Calculated properties

We ran spin-polarised G₀W₀@r2SCAN on Ruddlesden-Popper Sr₃Fe₂O₆ (start: r²SCAN) and found that its margin from the conduction edge up to the lowest empty d level by G0W0 from r2SCAN is 0.00 eV. We ran r2SCAN meta-GGA on SnGe₂O₆ (P4₂/mnm, tetragonal) and found that its density is 6.51 g/cm³, its energy above competing phases is 36 meV/atom and its cohesive energy is 4.92 eV/atom. When Ba₂HfO₄ (barium hafnium oxide) (I4/mmm, tetragonal) is calculated with r2SCAN meta-GGA, the elongation of the equilibrium shape is 1, the flatness of the equilibrium shape is 1.6, the share of the equilibrium shape on its main form of face is 44 %, the mean surface energy of the equilibrium shape is 0.854 J/m², the formation energy of a 5 nm particle is -3.298 eV per atom and the sphericity of the equilibrium shape is 0.86. When interstitial N in BaMg2O3 (Immm) is calculated with r2SCAN, against HSE06's band edges, the defect's donor level, below the conduction-band bottom is 3.12 eV, the defect's acceptor level, above the valence-band top is 3.12 eV and the defect's deepest level, from the nearer band edge is 1.59 eV. We ran r2SCAN meta-GGA on intermetallic RhAuBe₂ (Fm3̄m, cubic) and found that its calculated band gap is 0.00 eV. We ran r2SCAN meta-GGA on Y₂GaP (yttrium gallium phosphide) (Cmcm, orthorhombic) and found that its energy of formation is -1.31 eV per atom. We ran HSE06 hybrid DFT on KTeF₅ (Pbcm, orthorhombic) and found that its calculated least direct gap is 7.02 eV and its calculated band gap with spin-orbit coupling is 6.80 eV. When La2S3 (Pnma) is calculated with r2SCAN meta-GGA, the electronic permittivity is 6.89. Measurements on La2S3 (γ, Th3P4-defect structure, I-43d) find an electronic permittivity of 7. When intermetallic Ca₆Pd₅ (I4/mmm, tetragonal) is calculated with r2SCAN meta-GGA, the density is 4.99 g/cm³, the energy above competing phases is 34 meV/atom, the cohesive energy is 3.62 eV/atom and the states at Fermi level is 0.35 per eV per atom. We ran r2SCAN+rVV10 on La₃Au₃Sb₄ (lanthanum gold antimonide) (I4̄3d, cubic) and found that its energy of formation is -1.09 eV per atom. When Li2ZnSnS4 (Pc) is calculated with HSE06 hybrid DFT, the calculated band gap is 3.37 eV. In experiments on it, the band gap is 2.87 eV (powder, diffuse reflectance). When intermetallic Sc₅Co (C2/m, monoclinic) is calculated with r2SCAN meta-GGA, the shear modulus is 38 GPa and the Young's modulus is 95 GPa. We ran r2SCAN+U on LiFeTiO₄ (lithium iron titanium oxide) (Imma, orthorhombic) and found that its calculated least direct gap is 2.18 eV. We ran r2SCAN meta-GGA on CuTi₁₆Sn₃O₄₀ (copper titanium tin oxide) (P1, triclinic) and found that its shear modulus is 103 GPa and its Young's modulus is 265 GPa. We ran HSE06 hybrid DFT on Al₅C₃N (P6₃/mmc, hexagonal) and found that its calculated band gap is 2.31 eV. In the lab, Al5C3N (alloy, P63/mmc) shows a band gap of 2.2 eV. We ran r2SCAN+U on NiAsO₃ (P3̄1m, trigonal) and found that its density is 4.80 g/cm³ and its energy above competing phases is 89 meV/atom.